{"compound": "MnSe2", "space_group": "Pa-3", "system": "(001) surface, 11.6 Å film", "method": "PBEsol", "remark": "not the ground state", "mean distance to the nearest neighbour [Å]": 2.372, "distance between the film's outermost nuclei [Å]": 10.59, "shortest distance between two atoms [Å]": 2.354}
{"compound": "MnCoF4", "space_group": "Cmmm, orthorhombic", "system": "(100) slab, thickness t = 6.7 Å", "method": "PBEsol", "remark": "not the ground state", "magnetic moment [μB per atom]": 1.29}
{"compound": "ZrPCl", "space_group": "P3m1, trigonal", "system": "two-dimensional (2D) nanosheet, 2L", "method": "PET-OMAD-S+D3(BJ) (machine-learned potential)", "cleavage energy [J/m²]": 0.61}
{"compound": "corundum-type gallium sesquioxide", "method": "LDA", "electron effective mass [electron masses]": 0.21, "measured": "Ga2O3 (alpha (corundum, rhombohedral), R-3c): electron mass 0.297 m_e (film, in the basal plane, infrared ellipsometry)"}
{"compound": "MgZn2O3", "space_group": "Imm2", "system": "(010) surface, 19.6 Å film", "method": "PBE", "electron affinity [eV]": 4.62}
{"compound": "indium(II) sulfide", "space_group": "P63/mmc, hexagonal", "system": "two-dimensional (2D) nanosheet, 1L", "method": "rev-vdW-DF2", "hole mass (harmonic mean over directions) [m_e]": 3.778}
{"compound": "bismuth tellurium iodide", "space_group": "P3m1, trigonal", "system": "two-dimensional (2D) nanosheet, 1L", "method": "PET-OMat-S+D3(BJ) (machine-learned potential)", "formation energy [eV per atom]": -0.40}
{"compound": "Ti3Cr2N5", "space_group": "C2/m, monoclinic", "system": "(100) slab, thickness t = 8.5 Å", "method": "PBEsol", "magnetic moment [μB per atom]": 0.27}